First-principles data

Crystal  Space group  System  measured  Theory  Remark  Result
Ga$_2$AlP$_2$Sb  P3m1, trigonal  on the lattice of Ga2AlAs2Sb  -  LDA  -  Hill-averaged shear modulus G$_H$ 39.21 GPa; E$_{VRH}$ 94.12 GPa; single-crystal elastic constant C11 107.9 GPa; single-crystal elastic constant C12 29.43 GPa; single-crystal elastic constant C13 18.62 GPa; single-crystal elastic constant C33 121.7 GPa
ordered CdS$_{0.25}$Se$_{0.25}$Te$_{0.5}$  Pm, monoclinic  -  -  PET-OMAD-S (machine-learned potential)  -  Hill-averaged shear modulus G$_H$ 14.03 GPa; E$_{VRH}$ 38.25 GPa; Voigt-Reuss-Hill Poisson ratio ν$_{VRH}$ 0.363; longitudinal wave velocity of the polycrystalline aggregate 3.408 km s⁻¹; isotropic aggregate V$_S$ 1.579 km s⁻¹; θ$_D$^el 170.2 K
Ga$_2$CO  P3m1, trigonal  -  -  SevenNet-l3i5 (machine-learned potential)  -  Hill-averaged shear modulus G$_H$ 53.50 GPa; E$_{VRH}$ 141.6 GPa; single-crystal elastic constant C11 240.1 GPa; single-crystal elastic constant C12 136.2 GPa; single-crystal elastic constant C13 79.49 GPa; single-crystal elastic constant C33 171.2 GPa
rock-salt InN  Fm-3m  on the lattice of ScN  -  MACE-MPA-0 (machine-learned potential)  -  Hill-averaged shear modulus G$_H$ 139.1 GPa; E$_{VRH}$ 364.6 GPa; single-crystal elastic constant C11 524.6 GPa; single-crystal elastic constant C12 218.9 GPa; single-crystal elastic constant C44 130.6 GPa; Voigt-Reuss-Hill Poisson ratio ν$_{VRH}$ 0.311
Sn$_3$SSe$_2$  Immm, orthorhombic  -  -  PET-MAD-S 1.6 (machine-learned potential)  -  Hill-averaged shear modulus G$_H$ 15.89 GPa; E$_{VRH}$ 43.20 GPa; Voigt-Reuss-Hill Poisson ratio ν$_{VRH}$ 0.359; longitudinal wave velocity of the polycrystalline aggregate 3.566 km s⁻¹; isotropic aggregate V$_S$ 1.670 km s⁻¹; θ$_D$^el 187.7 K
cubic strontium tin oxide  -  -  -  rev-vdW-DF2  -  Hill-averaged shear modulus G$_H$ 90.07 GPa; E$_{VRH}$ 220.7 GPa; single-crystal elastic constant C11 265.3 GPa; single-crystal elastic constant C12 68.13 GPa; single-crystal elastic constant C44 84.81 GPa
HfO2  P42/nmc  -  HfO2 (P21/c): shear modulus = 109.2 GPa (powder, sonic resonance at room temperature); HfO2 (phase not stated): Young's modulus = 220 GPa  PBE  -  Hill-averaged shear modulus G$_H$ 58.36 GPa; E$_{VRH}$ 158.3 GPa; single-crystal elastic constant C11 365.7 GPa; single-crystal elastic constant C12 229.2 GPa; single-crystal elastic constant C13 59.89 GPa
H$_2$CdO$_2$  P$\bar{3}$m1, trigonal  -  -  SevenNet-0+D3(BJ) (machine-learned potential)  -  Hill-averaged shear modulus G$_H$ 19.26 GPa; E$_{VRH}$ 51.02 GPa; single-crystal elastic constant C11 98.00 GPa; single-crystal elastic constant C12 53.32 GPa; single-crystal elastic constant C13 24.10 GPa; single-crystal elastic constant C33 61.23 GPa
RbCs4I3Br2  P4/mmm  -  -  PET-MAD-S 1.6+D3(BJ) (machine-learned potential)  -  Hill-averaged shear modulus G$_H$ 9.57 GPa; E$_{VRH}$ 23.31 GPa; single-crystal elastic constant C11 29.35 GPa; single-crystal elastic constant C12 5.67 GPa; single-crystal elastic constant C13 6.11 GPa; single-crystal elastic constant C33 29.62 GPa
wurtzite aluminum monophosphide  -  -  -  PBEsol  -  Hill-averaged shear modulus G$_H$ 44.30 GPa; E$_{VRH}$ 113.6 GPa; single-crystal elastic constant C11 152.4 GPa; single-crystal elastic constant C12 61.01 GPa; single-crystal elastic constant C13 45.69 GPa
ordered HgS$_{0.5}$Se$_{0.5}$  P3m1, trigonal  -  -  PET-OMat-S (machine-learned potential)  -  Hill-averaged shear modulus G$_H$ 14.64 GPa; E$_{VRH}$ 39.60 GPa; single-crystal elastic constant C11 64.23 GPa; single-crystal elastic constant C12 37.28 GPa; single-crystal elastic constant C13 30.56 GPa; single-crystal elastic constant C33 77.10 GPa
RhNi$_4$  R$\bar{3}$m, rhombohedral  -  -  PET-OMat-S (machine-learned potential)  -  Hill-averaged shear modulus G$_H$ 101.7 GPa; E$_{VRH}$ 262.6 GPa; single-crystal elastic constant C11 367.9 GPa; single-crystal elastic constant C12 146.9 GPa; single-crystal elastic constant C13 117.2 GPa; single-crystal elastic constant C33 384.4 GPa
InGa$_3$Al$_2$N$_6$  Cm, monoclinic  -  -  PET-OMat-S+D3(BJ) (machine-learned potential)  -  Hill-averaged shear modulus G$_H$ 99.34 GPa; E$_{VRH}$ 250.2 GPa
Cs2AgAlBr6  Fm-3m  -  -  PET-OMat-S (machine-learned potential)  -  Hill-averaged shear modulus G$_H$ 5.85 GPa; E$_{VRH}$ 16.11 GPa; single-crystal elastic constant C11 25.25 GPa; single-crystal elastic constant C12 20.28 GPa; single-crystal elastic constant C44 10.23 GPa; Voigt-Reuss-Hill Poisson ratio ν$_{VRH}$ 0.378
ordered In$_{0.5}$Ga$_{0.5}$Sb  R$\bar{3}$m, rhombohedral  -  -  PET-MAD-S 1.6 (machine-learned potential)  -  Hill-averaged shear modulus G$_H$ 22.90 GPa; E$_{VRH}$ 60.11 GPa; single-crystal elastic constant C11 81.63 GPa; single-crystal elastic constant C12 32.24 GPa; single-crystal elastic constant C13 45.90 GPa; single-crystal elastic constant C33 68.98 GPa
ordered InP$_{0.5}$Sb$_{0.5}$  P$\bar{4}$m2, tetragonal  -  -  PBE+D4  doubtful  Hill-averaged shear modulus G$_H$ 21.89 GPa; E$_{VRH}$ 57.45 GPa; single-crystal elastic constant C11 83.51 GPa; single-crystal elastic constant C12 29.35 GPa; single-crystal elastic constant C13 40.20 GPa; single-crystal elastic constant C33 72.52 GPa